Simulation summary

crystal & space group & case & experiment & method & remark & result \\
\hline
triclinic GaInB$_{2}$As$_{3}$Sb & P1 & - & - & r²SCAN+D3(BJ) & doubtful: it includes the strain energy of another functional's geometry & energy of mixing from In2B2As3Sb and Ga2B2As3Sb in the Cm structure 15.81 meV/atom \\
orthorhombic GeCu$_{2}$O$_{4}$ & Fddd & - & GeCu2O4 (I41/amd): ordered moment 0.89 μB (for Cu, roughly, at 2 K, by neutron diffraction, on a powder) & r2SCAN & - & largest spin moment on one atom 0.687 μB \\
trigonal FeCaTeO$_{6}$ & P312 & $\mathrm{O_{i}}^{×}$, 27-atom simulation cell & - & r²SCAN0 & - & computed gap between filled and empty levels 2.486 eV; net spin moment of the cell 8 μB; largest spin moment on one atom 1.920 μB \\
tetragonal Ni$_{4}$Ti$_{3}$As$_{4}$ & I$\bar{4}$2m & - & - & r2SCAN & - & computed widest gap near the Fermi level 0.894 eV; computed gap between filled and empty levels 0.894 eV \\
tetragonal AlInZr$_{2}$ & I$\bar{4}$m2 & - & - & HISS & - & density of states within about 0.4 eV of the Fermi level 0.344 states/eV per atom \\
Y2ZnSn & P21/m & - & - & r2SCAN & - & computed band gap 0.00 eV \\
Ag2Cu & P4/nmm & Pd substituting for Ag (13-fold site), 1 in 16 & - & PBEsol & - & substitution energy -0.38 eV \\
tetragonal GaIn$_{2}$Te$_{3}$ & I4/mmm & (100) surface, 6.4 Å thick & - & r2SCAN & - & surface energy 0.33 J/m² \\